First-principles data

[LDA] SbNO [I2_12_12_1]: volume = 19 Å³ per atom
[r2SCAN] LaAuSe2 [Pnnm], -4.5% equibiaxial strain in (010): volume = 28 Å³ per atom
[PET-MAD-S 1.6 (machine-learned potential)] Hf3N4 [Fd-3m]: volume = 13 Å³ per atom; vs expt.: Hf3N4 (I-43d): volume = 10.75 Å³/atom (diffraction)
[LC-ωPBE] Au2GeSSe2 [Cmc21] (remark: doubtful: it relaxed to a cell whose proportions differ from the given one's by over 8%): volume = 29 Å³ per atom
[MACE-MPA-0 (machine-learned potential)] lithium sodium sulfate [I-4]: volume = 14 Å³ per atom; vs expt.: NaLiSO4 (P31c): volume = 11.83 Å³/atom (296 K, diffraction)
[BEEF-vdW] HfZrTiTe6 [P312]: volume = 31 Å³ per atom
[PBEsol] NaCaLuH6 [P-6]: volume = 11 Å³ per atom
[HSEsol] Mo8CrW [P-1]: volume = 15 Å³ per atom
[r2SCAN] cesium hexachloroniobate(V) [R-3] (remark: doubtful: two programs disagree under PBEsol): volume = 30 Å³ per atom
[r2SCAN] Ag4Ge2TeS5 [Cm]: volume = 24 Å³ per atom
[PET-OMat-S (machine-learned potential)] CsCl2 [C2/m]: volume = 42 Å³ per atom
[vdW-DF3-opt2] TlPF4 [C2]: volume = 18 Å³ per atom
[r2SCAN+SOC] AgTlS2 [P-4m2]: volume = 26 Å³ per atom
[HSE06+D3(BJ)] Bi3SbO4F4 [Cm]: volume = 14 Å³ per atom
[HSE06] double perovskite MgLa2GeO6, at 15 gigapascals: volume = 11 Å³ per atom
[HSE06+D3] ZrSnSSe3 [P3m1], at 2 GPa: volume = 24 Å³ per atom
[optB88-vdW] YSeI [Pmmn], -3% equibiaxial strain in (001): volume = 35 Å³ per atom
[HISS] V2CrMo2 [I4mm]: volume = 13 Å³ per atom
[r2SCAN+D4] H3SBr [R3m]: volume = 15 Å³ per atom
[WC] cubic perovskite rubidium magnesium chloride: volume = 25 Å³ per atom; vs expt.: RbMgCl3 (P63/mmc): volume = 25.54 Å³/atom (diffraction)
[PBEsol] Ta2AlC [R3m]: volume = 14 Å³ per atom
[BEEF-vdW] Ag2Sn [Cmcm]: volume = 21 Å³ per atom
[PBEsol] IrRh3Cu [Cm]: volume = 13 Å³ per atom
[MACE-MPA-0 (machine-learned potential)] GaAl3P2Bi2 [R3m]: volume = 26 Å³ per atom